DFT results

We ran PBE on ZrSiO4 (Imm2) and found that its computed Eg is 4.97 eV. When ZrSiO4 (phase not stated) is measured, the band gap is 6.5 eV.

When rock-salt HfN (Fm-3m) (-2.4% biaxial strain in the (001) plane) is calculated with revPBE, the computed Eg is 0.00 eV. As measured, unstrained HfN (Fm-3m) has a band gap of 0 eV (a metal, no gap).

When ScInN2 (C2) is calculated with PBE, the computed Eg is 1.71 eV.

When GeSi3 (P3m1) (-1.5% biaxial strain in the (0001) plane) is calculated with HSE06@PBE, the computed Eg is 0.91 eV.

We ran HSE06 on TiSiO4 (titanium orthosilicate) (Cmmm) and found that its computed Eg is 2.70 eV.

When CdMnTe2 (Cm) is calculated with PBEsol, the computed Eg is 0.92 eV. In experiments on CdMnTe2 (alloy, F-43m), the band gap is 2.2 eV (293 K, optical absorption edge).

When ordered RuGe0.75Sn0.25 (R3) ((0001) plane strained biaxially by +2.4%, remaining dimensions unchanged) is calculated with r²SCAN+rVV10 (remark: doubtful: so small a gap may close between the k-points), the computed Eg is 0.06 eV.

We ran PBE on cubic RbPbBr3 (Pm-3m) and found that its computed Eg is 1.70 eV.

When rock-salt zirconium mononitride (Fm-3m) is calculated with PBEsol, the computed Eg is 0.00 eV. In the lab, it shows a band gap of 0 eV (a metal, no gap).

We ran HSE06@PBE on paratellurite (tellurium dioxide) (+1.6% equibiaxial strain in (001)) and found that its computed Eg is 3.67 eV. Measurements on TeO2 (P41212) find an optical gap of 3.69 eV (from a Tauc plot for an indirect gap, at room temperature, by diffuse reflectance, on a powder).

When D022 niobium trialuminide (I4/mmm) ((001) plane strained biaxially by +2.25%, remaining dimensions unchanged) is calculated with PBEsol, the computed Eg is 0.00 eV. In experiments on unstrained NbAl3 (tI8 (Al3Ti type), I4/mmm), the band gap is 0 eV (a metal, no gap).

When InBSb2 (R3m) is calculated with PBE+D3(BJ), the computed Eg is 0.00 eV.